Q: What does r2SCAN-L give for MgNbNi2 in #123 (remark: doubtful)?
A: The D(E) averaged from about 0.2 eV below to about 0.2 eV above E_F is 0.631 states/eV per atom and the average Fermi velocity is 3.677 10⁵ m/s.

Q: What does AM05+SOC give for LaCo2Al in #166?
A: The total magnetic moment per atom is 0.4 μB per atom.

Q: What does r2SCAN give for cristobalite-like BPO4?
A: The second-order elastic constant C33 is 177.9 GPa, the second-order elastic constant C44 is 69.98 GPa, the Voigt-Reuss-Hill Poisson ratio ν_VRH is 0.117, the longitudinal wave speed c_L in a polycrystal is 7.377 km/s, the v_t (polycrystal) is 4.859 km/s and the Debye characteristic temperature from elastic data is 722.6 K.

Experiment gives unstrained PbSe0.5Te0.5 (alloy, Fm-3m) a band gap of 0.3 eV (300 K, optical gap).
Q: What does HSE06 give for Pb2SeTe in #25 (+2.4% strain along the [010] axis, no transverse cell relaxation)?
A: The calculated energy gap is 0.9 eV.

Task: estimate the optB88-vdW result for SrRh2SiAs in #107.
Answer: enthalpy of formation -0.9 eV/atom

Task: estimate the LDA result for SnBi3 in #25 (remark: doubtful).
Answer: average Fermi velocity 6.512 10⁵ m/s

Task: estimate the PBEsol result for Ta5Fe in #65.
Answer: lowest ω_opt(Γ) (< 0 if imaginary) 112.8 cm⁻¹

Task: estimate the PBEsol result for HgZnSeS in #9.
Answer: Voigt–Reuss–Hill shear modulus 22.29 GPa, Hill-averaged Young's modulus 59.83 GPa, highest phonon frequency at q = 0 for the cell used in the calculation 307.6 cm⁻¹, energy relative to the composition-weighted average of HgZnS2 and HgZnSe2 in their I-42d forms 3.378 meV atom⁻¹, Voigt-Reuss-Hill Poisson ratio ν_VRH 0.342 and longitudinal wave speed c_L in a polycrystal 3.741 km/s

Q: What does LDA give for PtCu2Al in #10?
A: The calculated energy gap is 0.0 eV.

Q: What does PBEsol give for AgCuSn in #26?
A: The enthalpy of formation is 0.1 eV/atom.

Q: What does PBEsol give for Mg2Pd3Zn in P4/mmm (remark: without LO-TO splitting)?
A: The highest-frequency Γ mode without LO–TO splitting is 294 cm⁻¹.

In the lab, unstrained MnB (Pnma) shows a saturation moment per atom of 0.96 μB (0 K).
Task: estimate the HSE06 result for FeB-type MnB in Pnma (+2% biaxial strain in the (100) plane, other dimensions held).
Answer: total magnetic moment per atom 1.6 μB per atom

Task: estimate the vdW-DF-C09 result for MgZnO2 in P-4m2 (-2% biaxial strain in the (001) plane).
Answer: average volume per atom 12 Å3/atom

Q: What does r2SCAN give for Cs4Ba3SrAs2Sb2 in #42?
A: The volumetric mass density is 4.066 g/cm³, the average nearest-neighbor distance is 3.422 Å, the cell parameter a is 11.59 Å, the cell length b is 11.62 Å, the length of lattice vector c is 17.29 Å and the mean bond length at the Sr site for 4-fold coordination is 3.279 Å.

Task: estimate the r2SCAN result for La2PSe in #123 (at the lattice parameters of La2AsSe).
Answer: in-plane ρλ product 20.65 10⁻¹⁶ Ω m² and ρ_0 × λ (∥ c) 21.28 10⁻¹⁶ Ω m²

Task: estimate the r2SCAN+D4 result for SrCdO2 in P3121.
Answer: average volume per atom 18 Å3/atom

Q: What does rMGGAC give for NaGaO2 in #166?
A: The optical absorption threshold at 10 per micron is 3.023 eV, the spectral reflectance at 589 nm is 11.75 %, the refractive index at a wavelength of 589 nm is 2.042, the extinction coefficient at 589 nm is 0.035, the refractive index at a wavelength of 193 nm is 1.765 and the extinction coefficient at 193 nm is 0.405.

Q: What does HSE06 give for NiSi2 in #140 (at the lattice parameters of NiAl2)?
A: The D(E) averaged from about 0.2 eV below to about 0.2 eV above E_F is 0.285 states/eV per atom.

Q: What does r2SCAN give for MnIrPtAu in #47 (remark: not the ground state; without LO-TO splitting)?
A: The highest-frequency Γ mode without LO–TO splitting is 205 cm⁻¹.

Task: estimate the r2SCAN+D3(BJ) result for HfPtSSe3 in #156 (+3% biaxial strain parallel to (0001)).
Answer: lowest ω_opt(Γ) (< 0 if imaginary) 23.50 cm⁻¹

Q: What does r2SCAN give for Sc4IrZn3 in P4/mmm?
A: The cell parameter a is 4.648 Å, the length of lattice vector c is 6.616 Å, the volumetric mass density is 6.601 g/cm³ and the average nearest-neighbor distance is 2.839 Å.

Q: What does DD-r2SCANH give for Li3NbSe2Te2 in Cmm2?
A: The calculated energy gap is 3.4 eV.

Task: estimate the MS1 result for TiNbTa4 in F-43m (on the lattice of TiNbCr4).
Answer: D(E) averaged from about 0.2 eV below to about 0.2 eV above E_F 0.795 states/eV per atom

Q: What does SG4 give for Na2Li2SrP2 in #166?
A: The calculated energy gap is 1.0 eV.